| Formula | Symmetry | System | Functional | Remark | Result | expt. |
|---|---|---|---|---|---|---|
| ZnHfO3 | R3c | - | PET-MAD-S 1.6 (machine-learned potential) | - | elastic stiffness constant C44 81.83 GPa; ν_H 0.301; isotropic aggregate V_P 5.863 km s⁻¹; isotropic aggregate V_S 3.128 km s⁻¹; θ_D from the mean sound velocity 460.2 K | - |
| ZrSiO4 | F-43m | - | PBEsol | without LO-TO splitting | highest optical phonon frequency at Γ 1049 cm⁻¹ | ZrSiO4 (zircon, tetragonal, I41/amd): highest zone-centre phonon 1008 cm⁻¹ (Raman spectroscopy) |
| ScInGaN3 | P3m1 | - | WC | - | electron effective mass m* 0.37 m0 | - |
| GeSi5N8 | Pm | under biaxial strain of -1.5% in the (001) plane | PBE | doubtful | strain energy E_s 6.992 meV per atom | - |
| rock-salt RbI | Fm-3m | - | PBEsol | - | atomic volume 48.6 Å^3/atom | volume 49.21 Å³/atom (diffraction) |
| S | P3221 | - | LDA | doubtful: it relaxed to a cell whose proportions differ from the given one's by over 8% | K_0 26 GPa | S (Fddd): bulk modulus 7.8 GPa (298 K) |
| InSc2N3 | Cmc21 | in the InGa2N3 lattice | PBEsol | - | average distance from each atom to its closest neighbor 1.998 Å; mean distance d_avg of the 4 nearest atoms from the Sc site 1.992 Å | - |
| AlBN2 | P3m1 | under biaxial strain of -4.5% in the (0001) plane | GLLB-SC | - | calculated minimum direct energy gap 6.178 eV | - |
| WZ AlAs | - | - | GW (G0W0@PBE) | - | calculated minimum direct energy gap 2.442 eV | AlAs (zincblende, F-43m): smallest direct gap 3.03 eV (300 K, excitonic gap, high impurity content, photoluminescence) |
| AuAlZr2O6 | Pmm2 | at 5 GPa | HSE06@PBE | - | calculated E_g 2.09 eV | - |
| MgCu3O4 | P-43m | at 16 GPa | MS2 | - | magnetic moment 0.37 μB/atom | - |
| SnSSe | P-3m1 | +1.5% biaxial strain in the (0001) plane | PET-MAD-S 1.6+D3(BJ) (machine-learned potential) | - | strain energy E_s 4.858 meV per atom; average in-plane stress (tensile positive) 2.065 GPa | - |